(111) sodium oxide surface (Fm-3m), d_slab = 12.8 Å
functional: HSE06@PBE
IP: 4.3 eV

Ga7AlP3As5 (Pm)
functional: PBEsol
E_f: -0.4 eV atom⁻¹

ordered GaAs₀.₂₅P₀.₇₅ (P-43m)
functional: PBEsol
calculated band gap: 1.2 eV
observed: GaAs0.25P0.75 (alloy, F-43m): band gap = 2.12 eV (300 K, indirect, single-crystal epitaxial film, optical measurement)

MgY2C2 (P-6m2), (11-20) surface, 5.6 Å film
functional: LDA
calculated band gap: 0.0 eV

CGe₂Si₅ (R3m), Ga_Ge defect (site 2 of 2), 1 out of 8
functional: PBE
a: 3.732 Å
c lattice constant: 37.24 Å
⟨d⟩ from the doped site to its 4 NNs: 2.384 Å
relative change in volume per atom: -0.121 %

Cs5AgSeS2 (Cm)
functional: PBE
crystal density: 3.809 g/cm^3
average nearest-neighbor distance: 3.086 Å
a: 9.087 Å
lattice parameter b: 16.75 Å
c lattice constant: 5.246 Å
conventional unit cell angle β: 90.71 degrees

NbSi₃C₄ (P3m1)
functional: PBEsol
a: 3.142 Å
c lattice constant: 10.57 Å

In2ClI (C2/m)
functional: PBEsol
G_Hill: 8.43 GPa
VRH-averaged elastic modulus E: 22.23 GPa
Hill-averaged Poisson ratio: 0.319
polycrystalline longitudinal elastic wave velocity v_l: 2.476 km s⁻¹
shear sound speed (polycrystalline): 1.277 km s⁻¹
Debye temperature derived from elastic moduli: 134.8 K

(101) Cs₂SnBr₂I₄ surface (I4/mmm), d_slab = 6.8 Å
functional: vdW-DF2
electron affinity: 5.0 eV

TaPbS2 (P63/mmc)
functional: PBE
density of states within about 0.4 eV of the Fermi energy: 0.323 states/eV per atom

(111) L12 TaCo₃ surface (Pm-3m), d_slab = 8.3 Å
functional: PBE
density of states within about 0.2 eV of the Fermi energy: 1.498 states/eV per atom

cobalt monophosphide, (001) surface slab, approximately 11 Å thick
functional: PBE
workfunction: 5.0 eV

hP12-tungsten diboride (P6₃/mmc), Mo_W defect, 1 out of 16
functional: r2SCAN
density of states within about 0.4 eV of the Fermi energy: 0.260 states/eV per atom

ordered Ga₀.₂Al₀.₈P (I-4m2)
functional: PBE
hole effective mass (harmonic mean over directions): 0.319 m₀
G_Hill: 47.91 GPa
VRH-averaged elastic modulus E: 120.2 GPa
single-crystal elastic constant C11: 154.6 GPa
single-crystal elastic constant C12: 30.91 GPa

(100) ordered InAs₀.₂Sb₀.₈ surface (I-4m2), d_slab = 7.0 Å
functional: PET-MAD-S 1.6 (machine-learned potential)
surface energy: 0.5 J m⁻²

NiAs-type nickel bismuthide (P6₃/mmc)
functional: WC
calculated band gap: 0.0 eV
observed: band gap = 0 eV (B8_1, a metal, no gap)

(11-20) ordered Ba₀.₅Sr₀.₅F₂ surface (R-3m), d_slab = 4.3 Å
functional: PBEsol
remark: doubtful: it includes the strain energy of another functional's geometry
surface energy: 0.4 J m⁻²

vanadium disilicide, (0001) surface slab, approximately 10 Å thick
functional: PBEsol
calculated band gap: 0.0 eV

VNbO₄ (vanadium niobium oxide) (Imm2), neutral Vac_V defect, cell size N_atoms = 24
functional: LDA
density of states within about 0.4 eV of the Fermi energy: 0.331 states/eV per atom
spin polarization ratio near the Fermi energy: 60.17 %
net spin magnetization integrated over the cell: 2.825 μ_B
largest on-site spin moment: 0.925 μ_B

(11-20) wurtzite silver bromide surface, d_slab = 17.4 Å
functional: PBE0+D3(BJ)
calculated band gap: 3.3 eV
observed: bulk AgBr (Fm-3m): band gap = 2.5 eV (powder, UV-vis diffuse reflectance)

(11-20) Ge₂SiC surface (R3m), d_slab = 5.3 Å
functional: PET-OMAD-S (machine-learned potential)
surface energy: 1.0 J m⁻²

YAl₃N₄ (yttrium aluminum nitride) (C2/m), (100)-oriented surface, d_slab = 19.8 Å
functional: PBE
electron affinity: 2.5 eV

ordered K₀.₅Na₁.₅Te (P-4m2)
functional: PBE
volume: 36 A^3/atom

Li₂LaAl intermetallic (Fm-3m), neutral V_Li defect, vs. pure elements, 32 atoms/cell
functional: optB88-vdW
remark: doubtful: it includes the strain energy of another functional's geometry
E_f: 0.6 eV

Ga₃PAs₂ (Imm2)
functional: GFN1-xTB (tight binding)
volume: 23 A^3/atom

TiAl₂ intermetallic (Cmcm), neutral V_Al defect (next to 6 Al and 6 Ti), 36-atom simulation cell, Ti-rich chemical potentials
functional: PET-OMat-S (machine-learned potential)
E_f: 1.8 eV

aluminum monoselenide (C2/m)
functional: r²SCAN+D3(BJ)
a: 10.13 Å
lattice parameter b: 3.751 Å
crystal density: 3.358 g/cm^3
average nearest-neighbor distance: 2.449 Å
conventional unit cell angle β: 105.8 degrees
mean spacing of neighbouring layers: 5.515 Å

WVS₄ (tungsten vanadium sulfide) (Pmmn), 2D sheet, 2-layer
functional: rev-vdW-DF2
average nearest-neighbor distance: 2.365 Å
thickness between the outermost atoms: 9.094 Å
mean spacing of neighbouring layers: 6.031 Å

(100) ordered Ge₀.₈Si₀.₂ surface (C2/m), H-terminated 11.5 Å slab
functional: PBEsol
electron affinity: 3.6 eV

KO₃Br (R3m), neutral Brᵢ defect, cell size N_atoms = 45
functional: r²SCAN+D4
net spin magnetization integrated over the cell: 1 μ_B
largest on-site spin moment: 0.430 μ_B

PdCoO₂ delafossite
functional: PBEsol
remark: doubtful
average band velocity magnitude at E_F: 4.995 10⁵ m/s

wurtzite InN (P63mc), (10-10) surface, 9.2 Å film
functional: PBEsol
surface energy: 1.3 J m⁻²